First-principles data

We ran GGA-PBEsol on the platinum palladium nickel germanide Pt2PdNiGe4 [Pm, monoclinic] and found that its ΔHf is -0.46 eV per atom.

When α-Sn is calculated with GGA-PBE (remark: doubtful), the mean density of states in a window of roughly ±0.2 eV centred on EF is 0.085 states/eV per atom.

We ran GGA-PBE on the lead tin hafnium oxide Pb2SnHfO6 [R3m, rhombohedral] (-4.5% uniaxial strain along [11-20]) and found that its computed minimum direct band gap is 2.908 eV.

When zinc-blende CdTe [F-43m, cubic] is calculated with MACE-MPA-0 (machine-learned potential) (remark: without LO-TO splitting), the highest-frequency Γ mode without LO–TO splitting is 124 1/cm. As measured, CdTe (F-43m) has a highest zone-centre phonon of 141 cm⁻¹ (Raman scattering).

We ran GGA-PBEsol on ScTiO3 [R-3c] and found that its net magnetic moment μ is 0.19 Bohr magnetons per atom.

When Al2SiO5 [Pnnm] (-2.25% biaxial strain in the (001) plane) is calculated with GGA-PBE, the effective mass of electrons is 0.44 m_e.

When calcite-type GaBO3 [R-3c, rhombohedral] (-3% biaxial strain in the (0001) plane) is calculated with PET-OMat-S (machine-learned potential), the volume is 8.6 Å^3/atom. Experiment gives unstrained GaBO3 (R-3c) a volume of 8.53 Å³/atom (100 K, diffraction).

We ran GGA-PBEsol on the calcium gallium arsenide Ca5Ga2As6 [Pbam, orthorhombic] and found that its volume is 23.4 Å^3/atom. Experiment gives it a volume of 23.90 Å³/atom (diffraction).

We ran GW (G0W0@PBE) on WMoO4 [P-6m2] and found that its computed minimum direct band gap is 2.021 eV.

We ran GGA-PBE on Ga2PN [P-4m2] and found that its ΔHf is -0.21 eV per atom.

We ran PBE0@PBE on M'-type TaYO4 (+3% biaxial strain in the (100) plane) and found that its computed minimum direct band gap is 6.998 eV. When unstrained TaYO4 (C2/c) is measured, the optical gap is 5.0 eV (single crystal, absorption edge from Tauc plots of polarized transmittance).

When In2MgSiO6 [P-6m2, hexagonal] (on the lattice of MgIn2GeO6) is calculated with GGA-PBE, the avg. NN distance rNN is 1.946 angstrom and the avg. NN distance at the Si site (5 neighbors) is 1.866 angstrom.

When LaSc2SbO6 [R32] is calculated with GGA-PBE, the ΔHf is -2.85 eV per atom.

We ran LDA on ZrPdS4 [P2/m] (+2.4% biaxial strain in the (100) plane) and found that its lowest ω_opt(Γ) (< 0 if imaginary) is -108.7 1/cm.

We ran HSE06@PBE on the barium calcium hafnium oxide BaCaHf2O6 [Fm-3m, cubic] and found that its computed minimum direct band gap is 5.425 eV.

We ran LDA on Sn3GeSi2N8 [Pm, monoclinic] (at 4 GPa) and found that its volume is 12.7 Å^3/atom.

When YSc2Al3N6 [C2/m] is calculated with GGA-PBE, the volume is 11.5 Å^3/atom.

We ran GGA-PBEsol on CuTaCo2 [P4/mmm] (on the lattice of TiTaCo2) and found that its net magnetic moment μ is 0.00 Bohr magnetons per atom.

We ran r²SCAN on wurtzite GaP and found that its compression modulus is 86 GPa. Experimentally, GaP (F-43m) has a bulk modulus of 88.7 GPa.

We ran GGA-PBE on cubic pyrochlore Nb2Pb2O7 (-0.8% biaxial strain in the (001) plane) and found that its density is 7.567 g/cc, its avg. NN distance rNN is 2.097 angstrom, its minimum first-shell distance around Nb is 2.003 angstrom, its longest Nb–X distance (X = first-shell neighbor) is 2.015 angstrom and its strain perpendicular to the (001) plane is 0.707 %.

When rhombohedral Sb [R-3m] is calculated with RPBE, the volume is 33.3 Å^3/atom. Measurements on Sb (R-3m) find a volume of 29.96 Å³/atom (4 K, diffraction).

We ran GGA-PBE on NaCl-type NdO and found that its lattice parameter a is 5.035 angstrom, its density is 8.340 g/cc and its avg. NN distance rNN is 2.517 angstrom. In experiments on it, a = 4.994 Å (powder).

We ran PET-MAD-S 1.6 (machine-learned potential) on Pt3IrGe2Si2 [Pm, monoclinic] (+1% biaxial strain in the (001) plane) and found that its E_strain is 2.627 meV per atom and its average in-plane normal stress (+ tensile, − compressive) is 2.508 GPa.

When Al2PAs [P-4m2, tetragonal] is calculated with LDA, the volume is 21.1 Å^3/atom.

We ran GFN1-xTB (tight binding) on Sn3Si7 [I-4m2] (-1.5% uniaxial strain along [001]) and found that its volume is 24.8 Å^3/atom.

We ran PET-MAD-S 1.6 (machine-learned potential) on ReO3-type WO3 (-3% uniaxial strain along [111]) and found that its lowest ω_opt(Γ) (< 0 if imaginary) is -245.1 1/cm.

We ran GGA-PBEsol on PbSi7C8 [R3m, rhombohedral] (-1% biaxial strain in the (0001) plane) and found that its volume is 11.0 Å^3/atom.

When Sb3GaAs4 [P3m1] (at 3 GPa) is calculated with GGA-PBEsol, the lattice parameter a is 4.668 angstrom, the length of lattice vector c is 11.29 angstrom, the density is 5.727 g/cc, the avg. NN distance rNN is 2.682 angstrom, the minimum first-shell distance around As is 2.639 angstrom and the longest As–X distance (X = first-shell neighbor) is 2.820 angstrom.

When SnSi7C5Ge3 [Pm, monoclinic] (-1.5% biaxial strain in the (010) plane) is calculated with GGA-PBEsol, the lattice parameter a is 6.039 angstrom, the lattice parameter b is 3.211 angstrom, the length of lattice vector c is 11.28 angstrom, the density is 4.596 g/cc, the avg. NN distance rNN is 2.007 angstrom and the minimum first-shell distance around Ge is 2.260 angstrom.

We ran GGA-PBE on PbGeZrTiO6 [Pmm2, orthorhombic] (on the lattice of SnPbZrTiO6) and found that its hole effective mass mh* harmonically averaged over directions is 0.716 m_e.

When the magnesium zinc oxide MgZnO2 [R-3m, rhombohedral] is calculated with rigid-ion Morse (force field), the energy difference ΔE with respect to the C2 phase is -116.9 meV per atom.

We ran HSE on ZrGeO4 [I-4m2, tetragonal] and found that its computed minimum direct band gap is 4.843 eV.